DFT results

With EAM (force field), we obtain for AgNi (P6̄m2) a bulk elastic modulus of 126 GPa.
With DFT (PBEsol), we obtain for Co₂Ge (Pnma) (+2% biaxial strain parallel to (010), zero out-of-plane strain) an avg. NN distance r_NN of 2.366 Å, a d_min(Co–first shell) of 2.348 Å and a maximum first-shell bond length around cobalt of 2.780 Å.
Calculations on ferruccite (NaBF4) (Cmcm) (+2% biaxial strain in the (001) plane) with DFT (PBE) yield an E_strained − E_unstrained of 0.448 meV atom⁻¹ and a ⟨σ_∥⟩ (tension positive) of 0.884 GPa.
Calculations on demicheleite-(Br) (BiSBr) (uniaxial strain ε = +1.2% along [010]) with r2SCAN+D3(BJ) yield a maximum first-shell bond length around sulfur of 2.734 Å and an average transverse strain of -0.439 %.
Calculations on CdSb₄Te₇ (P3̄m1) (using the GeSb₄Te₇ cell parameters) with DFT (LDA) yield a computed energy gap of 0.00 eV.
With DFT (PBE), we obtain for Fe2GaSb (P21) (-2.4% biaxial strain in the (001) plane) a lattice constant a of 4.747 Å, a b-axis lattice constant of 4.807 Å, a unit-cell parameter c of 5.006 Å, a mass per unit volume of 8.813 g/cm^3, an avg. NN distance r_NN of 2.480 Å and a d_min(Sb–first shell) of 2.507 Å.
Experimentally, Zn3P2 (tetragonal, P42/nmc) has a density of 4.54 g/cm³ (X-ray). With DFT (r2SCAN), we obtain for Zn3P2 (Ia-3) a lattice constant a of 11.34 Å, a mass per unit volume of 4.697 g/cm^3 and an avg. NN distance r_NN of 2.357 Å.
As measured, CdTe (F-43m) has a band gap of 1.47 eV (300 K). With r2SCAN+rVV10, we obtain for CdTe a computed smallest valence-to-conduction band gap at the same k-point of 1.174 eV.
With DFT (PBE), we obtain for ErK₃I₆ (Fm3̄m) a cell volume per atom of 51.5 A^3/atom.
Calculations on Ge7Si5 (P3m1) with SCAN yield a computed energy gap of 0.26 eV.
With rigid-ion Morse (force field), we obtain for ZnMgO₂ (P3m1) (+3% biaxial strain parallel to (112̄0), zero out-of-plane strain) an E_strained − E_unstrained of 17.53 meV atom⁻¹ and a ⟨σ_∥⟩ (tension positive) of 7.428 GPa.
Calculations on AlNi (P2₁3) with r2SCAN+SOC yield an electronic density of states near the Fermi level (within about 0.2 eV) of 0.270 states/eV per atom.
In the lab, unstrained AuNaTe (P63/mmc) shows a volume of 25.54 Å³/atom (diffraction). Calculations on AuNaTe (P6₃/mmc) (uniaxial strain ε = +0.5% along [0001]) with MACE-MPA-0 (machine-learned potential) yield a cell volume per atom of 28.2 A^3/atom.
With vdW-DF-cx, we obtain for cubic CsSnBr3 (Pm-3m) a bulk elastic modulus of 22 GPa.
Calculations on HfSiC₂ (P6₃mc) with optB88-vdW yield a computed energy gap of 1.09 eV.
Calculations on Zn₃Mg₂O₅ (R3m) with rigid-ion Morse (force field) yield a bulk elastic modulus of 138 GPa.